DFT results

compound; symmetry; method; remark; result; experiment
monoclinic Cs2SnBrCl2I3; Cm; LDA; doubtful: it includes the strain energy of another functional's geometry; E_f -1.40 eV per atom; -
chalcopyrite AgInS2; I-42d; r2SCAN; -; "lattice parameter a 5.892 Å; c lattice constant 11.33 Å"; a = 5.829 Å